{"formula": "heterogenite (CoHO2)", "sg": "R-3m", "xc": "r2SCAN+U", "energy above hull [meV/atom]": 8, "density [g/cm³]": 5.03, "observed": "density = 4.92 g/cm³ (NaHF2 type, X-ray density, X-ray powder diffraction)"}
{"formula": "L12 FePd3", "sg": "Pm-3m", "xc": "r2SCAN", "zero point swelling [% of volume]": 0.42, "volume at 300 K [Å³/atom]": 14.57, "density at 300 K [g/cm³]": 10.69, "static bulk modulus [GPa]": 186, "bulk modulus at 0 K [GPa]": 183, "bulk modulus at 300 K [GPa]": 176, "observed": "bulk modulus = 183 GPa (atomically ordered cubic (Cu3Au type), high-pressure powder neutron diffraction)"}
{"formula": "cubic ordered Mg0.75Hg0.25Se", "sg": "P-43m", "case": "holes", "xc": "HSE06 + SOC", "highest power factor over relaxation time (with a coefficient of at least 100 microvolt per K, 300 K) [×10¹⁰ W/(m K² s)]": 9.9}
{"formula": "triclinic BaF2O7Si2Y2", "sg": "P-1", "xc": "r2SCAN", "static dielectric constant": 10}